Calculated properties

orthorhombic ZrMoS4 (Pmmn), uniaxially strained by +1.2% along [100] by r²SCAN+D3(BJ) => longest distance from Mo to its first shell of neighbours 2.442 Å, mean transverse strain -0.383 %
chalcopyrite zinc tin phosphide (I-42d) by PET-OMat-S+D3(BJ) (machine-learned potential) => volume 22.3 Å³/atom
AgInSn (Ima2) by optPBE-vdW => volume 24.4 Å³/atom
IrRh3 (Pmmm) by PBEsol => density of states within about 0.2 eV of the Fermi level 1.191 states/eV per atom, mean Fermi velocity 4.433 10⁵ m/s, Drude plasma energy (mean over directions) 9.002 eV, resistivity times mean free path, ρλ (mean over directions) 3.928 10⁻¹⁶ Ω m²
monoclinic In4SiO8 (C2/m) by PBEsol => lowest optical phonon at the zone centre (negative if imaginary) -237.6 cm⁻¹, mean electronic relative permittivity 4.520, long-wavelength refractive index (mean over directions) 2.126
monoclinic YBS3 (C2/m), +2.25% biaxial (001) strain at constant perpendicular cell length by HSE06 => mean distance to the nearest neighbour 2.101 Å, shortest distance from Y to its first shell of neighbours 2.788 Å, longest distance from Y to its first shell of neighbours 3.066 Å
orthorhombic LuCo2B2 (Fddd) by r²SCAN+rVV10 (remark: doubtful: it includes the strain energy of another functional's geometry) => energy of formation -0.49 eV/atom
VPt5 (Cmmm), on the lattice of TiPt5 by HSEsol => computed band gap 0.00 eV
tetragonal Sn7Sb (I-42m) by SCAN+rVV10 => energy of formation 0.05 eV/atom
orthorhombic SrPbHf2O6 (Imm2) by r²SCAN+rVV10 => mean electron mass 0.48 m_e
rhombohedral Ca2Pd3Ge (R-3m) by SCAN+rVV10 => density of states within about 0.2 eV of the Fermi level 0.321 states/eV per atom
orthorhombic ordered ZnSe0.25Te0.75 (Pmm2) by HSE06 => energy of formation -0.66 eV/atom
hexagonal CsNbS2 (P-6m2) by HSE03 => computed band gap 0.42 eV
ScZr2Zn6 (P6/mmm) by PET-OMat-S (machine-learned potential) => volume 17.5 Å³/atom
CuNbO3 (C2/m), +0.8% biaxial strain in the (001) plane by r2SCAN => longest distance from O to its first shell of neighbours 2.071 Å, strain normal to the (001) plane -0.221 %
orthorhombic HfCuGaAl (Pmmm) by PBEsol => density of states within about 0.2 eV of the Fermi level 0.331 states/eV per atom, mean Fermi velocity 6.430 10⁵ m/s, shear modulus (Hill average) 76.51 GPa, Young's modulus (Hill average) 191.3 GPa, Drude plasma energy (mean over directions) 5.167 eV, resistivity times mean free path, ρλ (mean over directions) 13.86 10⁻¹⁶ Ω m²
tetragonal Mg3PtPd2 (P4/mmm) by PBEsol => elastic constant C44 76.74 GPa, Drude plasma energy (mean over directions) 6.781 eV, Drude plasma energy (in the basal plane) 6.197 eV, Drude plasma energy (along c) 7.820 eV, resistivity times mean free path, ρλ (mean over directions) 12.15 10⁻¹⁶ Ω m², resistivity times mean free path, ρλ (in the basal plane) 14.21 10⁻¹⁶ Ω m²
L12 VPt3, uniaxially strained by -1.5% along [001] by PBEsol (remark: without LO-TO splitting) => top optical phonon 192 cm-1
tetragonal ZnIn2GeN4 (I-42m) by PBEsol => lowest optical phonon at the zone centre (negative if imaginary) 136.6 cm⁻¹, mean lattice thermal conductivity at 300 K 39.93 W/(m K), lattice thermal conductivity across the c axis at 300 K 39.95 W/(m K), mean lattice thermal conductivity at 300 K with a single isotope of each element 41.38 W/(m K)
rhombohedral Sc2GeSe (R-3m) by r2SCAN => volume 21.0 Å³/atom
orthorhombic ordered In0.5Ga0.5S (Pmn21) by PET-OMAD-S (machine-learned potential) => transverse speed of sound in a polycrystal 2.154 km/s, elastic Debye temperature 255.0 K
triclinic SeS3 (P1) by MACE-MPA-0+D3(BJ) (machine-learned potential) => highest zone-centre vibration of the computed cell 413.3 cm⁻¹
trigonal AlB3P2As2 (P3m1), +1% biaxial strain parallel to (0001) by GFN1-xTB (tight binding) => energy relative to the unstrained cell 2.425 meV/atom, mean in-plane stress, positive in tension 2.656 GPa
rhombohedral germanium telluride by AM05 => volume 26.4 Å³/atom; vs measured: GeTe (Fm-3m): volume = 27.16 Å³/atom (diffraction)
orthorhombic Ti2PtPd (Cmmm) by EAM (force field) => shear modulus (Hill average) 32.50 GPa, Young's modulus (Hill average) 90.79 GPa, Poisson's ratio (Hill average) 0.397, longitudinal speed of sound in a polycrystal 4.338 km/s, transverse speed of sound in a polycrystal 1.793 km/s, elastic Debye temperature 238.2 K
rhombohedral PtNi3 (R-3m), +4.5% shear deformation between [1-100] and [0001] by MEAM (force field) => energy relative to the unstrained cell 6.362 meV/atom, shear stress 3.804 GPa
tetragonal CaCuTeF (P4/nmm), +0.75% biaxial strain parallel to (001) by PBEsol+SOC (remark: without LO-TO splitting) => top optical phonon 279 cm-1
orthorhombic PdNi2AgSn2 (Cmmm), +2.4% biaxial strain parallel to (100) by optB88-vdW => density of states within about 0.2 eV of the Fermi level 0.543 states/eV per atom, energy relative to the unstrained cell 8.003 meV/atom, mean in-plane stress, positive in tension 2.836 GPa
orthorhombic calcium orthostannate (Ca2SnO4) (Pbam), +1.5% biaxial strain parallel to (001) by rigid-ion Morse (force field) => lowest optical phonon at the zone centre (negative if imaginary) 90.12 cm⁻¹
orthorhombic Mg2TeO5 (Cmcm) by HSE06 => computed band gap 4.11 eV
tetragonal LaScSb (I4/mmm) by r2SCAN => density of states within about 0.2 eV of the Fermi level 1.308 states/eV per atom
trigonal Ga4Al4TeSe7 (P3m1), uniaxially strained by +2% along [11-20] by r²SCAN+D3(BJ) => lattice constant a 3.795 Å, lattice constant c 32.55 Å, density 4.313 g/cm³, mean distance to the nearest neighbour 2.463 Å, shortest distance from Ga to its first shell of neighbours 2.421 Å, longest distance from Ga to its first shell of neighbours 2.596 Å